{"formula": "ZrNbN2", "sg": "No. 123", "case": "under biaxial strain of -3.6% in the (110) plane", "xc": "r2SCAN meta-GGA", "remark": "without LO-TO splitting", "highest optical phonon frequency at Γ [cm⁻¹]": 635}
{"formula": "PtCdPb", "sg": "No. 215", "xc": "PW91", "calculated VBM–CBM gap [eV]": 0.00}
{"formula": "SrCaTi2O6", "sg": "I-42m", "case": "-3.6% biaxial strain in the (001) plane", "xc": "r2SCAN+D3(BJ)-ATM", "remark": "without LO-TO splitting", "highest optical phonon frequency at Γ [cm⁻¹]": 882}
{"formula": "Rh4CoAl3", "sg": "No. 156", "xc": "DFT (PBEsol)", "magnetic moment [Bohr magnetons per atom]": 0.12}
{"formula": "LaPdCu4", "sg": "No. 160", "xc": "RPBE", "D(E) averaged from about 0.2 eV below to about 0.2 eV above E_F [states/eV per atom]": 0.505}
{"formula": "TaTiO4", "sg": "No. 47", "xc": "PET-OMat-S (machine-learned potential)", "shear modulus (VRH average) [GPa]": 92.99, "VRH-averaged elastic modulus E [GPa]": 244.2, "Hill-averaged Poisson ratio": 0.313, "v_L (polycrystal) [km s⁻¹]": 6.958, "transverse acoustic velocity v_T in polycrystalline form [km s⁻¹]": 3.628, "Debye temperature from elastic wave velocities [K]": 535.9}
{"formula": "LiLaSn2O6", "sg": "No. 225", "xc": "DFT (PBE)", "incompressibility [GPa]": 153}
{"formula": "wurtzite SiGe", "sg": "P63mc", "case": "-1.2% uniaxial strain along [11-20]", "xc": "BLYP", "energy relative to the unstrained structure [meV atom⁻¹]": 1.462, "uniaxial tensile stress (negative in compression) [GPa]": -1.665}
{"formula": "In4Te2SeS", "sg": "P3m1", "case": "-3% biaxial strain in the (0001) plane", "xc": "DFT-LDA", "calculated VBM–CBM gap [eV]": 0.31}
{"formula": "WVS2Se2", "sg": "No. 156", "xc": "r2SCAN meta-GGA", "D(E) averaged from about 0.4 eV below to about 0.4 eV above E_F [states/eV per atom]": 0.203, "spin polarization near E_F [%]": -31.54, "largest atomic spin magnetic moment [Bohr magnetons]": 0.986}
{"formula": "chalcopyrite ZnGeAs2", "sg": "No. 122", "xc": "PBE+D3(BJ)", "calculated minimum vertical band gap [eV]": 0.180, "lab value": "band gap = 1.15 eV"}
{"formula": "NbW", "sg": "No. 65", "xc": "DFT (PBE)", "frequency of the lowest Γ-point optical mode (negative values denote imaginary frequencies) [cm⁻¹]": 162.0}